When shandite Co3Sn2S2 (ferromagnetic (0001) planes stacked antiferromagnetically) is calculated with DFT-PBE, the net moment is 0.0 μB per atom. Measurements on Co3Sn2S2 (shandite, R-3m) find a saturation moment per atom of 0.12 μB (single crystal, 5 K, VSM hysteresis loop with fit).

When tetragonal SnSiO4 in P-42_1m is calculated with DFT-PBE (remark: without LO-TO splitting), the top optical phonon is 816 cm⁻¹.

We ran MACE-MPA-0 (machine-learned potential) on GeHf3O8 in Cmcm and found that its volume is 12 Å³ per atom.

We ran DFT-PBE on cubic Au2Na in Fd-3m (-1.5% axial strain in the [110] direction) and found that its density is 11.14 g/cm³, its mean distance to the nearest neighbour is 2.943 Å, its shortest distance from Na to its first shell of neighbours is 3.257 Å, its longest distance from Na to its first shell of neighbours is 3.447 Å and its mean transverse strain is 0.468 %.

We ran DFT-PBEsol on orthorhombic GeSiO4 in Cmmm and found that its lowest optical phonon at the zone centre (negative if imaginary) is 181.5 cm⁻¹ and its mean electronic relative permittivity is 3.885.

When trigonal CdHgTe2 in P3m1 (+0.5% biaxial strain parallel to (0001)) is calculated with DFT-PBEsol, the volume is 35 Å³ per atom.

When rhombohedral GaAlAsSb in R3m (+1.6% biaxial strain parallel to (0001)) is calculated with PET-OMAD-S (machine-learned potential), the lowest optical phonon at the zone centre (negative if imaginary) is 55.01 cm⁻¹.

When HfTaNi6 in P-6m2 is calculated with MACE-MPA-0 (machine-learned potential), the shear modulus (Hill average) is 87.96 GPa, the Young's modulus (Hill average) is 230.8 GPa, the elastic constant C11 is 337.8 GPa, the elastic constant C12 is 152.4 GPa, the elastic constant C13 is 134.2 GPa and the elastic constant C33 is 325.5 GPa.

We ran GFN1-xTB (tight binding) on hcp Cu in P6_3/mmc and found that its lowest optical phonon at the zone centre (negative if imaginary) is 66.00 cm⁻¹.

When trigonal GaAlAs2 in P3m1 (+3.6% biaxial strain parallel to (0001)) is calculated with DFT-r2SCAN, the strain normal to the (0001) plane is -1.266 %.

When orthorhombic TiTa in Cmmm (+3% axial strain in the [100] direction) is calculated with DFT-PBE, the density of states within about 0.2 eV of the Fermi level is 1.783 states/eV per atom and the mean Fermi velocity is 3.553 10⁵ m/s.

When orthorhombic HgBe3S2Se2 in Pmm2 (+1% biaxial strain parallel to (010)) is calculated with DFT-r2SCAN (remark: doubtful), the hole mass (harmonic mean over directions) is 0.686 m_e.

When a 2D sheet of Ti2SSe3 (-1.5% in-plane uniaxial strain perpendicular to the shortest lattice vector) is calculated with DFT-r2SCAN (remark: doubtful), the density of states within about 0.2 eV of the Fermi level is 0.216 states/eV per atom.

When trigonal SiAsI in P3m1 is calculated with rev-vdW-DF2, the energy of formation is -0.1 eV per atom.

We ran DFT (LDA) on rhombohedral InSbTe3 in R3m and found that its volume is 30 Å³ per atom.

We ran PET-OMat-S (machine-learned potential) on R-phase BiFeO3 (5 GPa) and found that its volume is 12 Å³ per atom. Measurements on BiFeO3 (R3c) at ambient pressure find a volume of 12.48 Å³/atom (diffraction).